Benchmark for MgMn6Ge6 (P6/mmm)

Lattice constant c: calculated: DFT-r2SCAN 8.101 Å; DFT-PBE 8.063 Å | experiment: 8.091 Å (X-ray powder diffraction)
Lattice constant a: calculated: DFT-r2SCAN 5.148 Å; DFT-PBE 5.161 Å | experiment: 5.203 Å (X-ray powder diffraction)
Net moment: calculated: DFT (LDA) 0.854 μB/atom; r2SCAN+rVV10 1.068 μB/atom; DFT-PBE 0.927 μB/atom; DFT-PBEsol 0.867 μB/atom; DFT-r2SCAN 1.069 μB/atom | experiment: 0.9385 μB (saturation moment per atom, polycrystal, in a saturating field, 5 K, magnetisation at 9 T)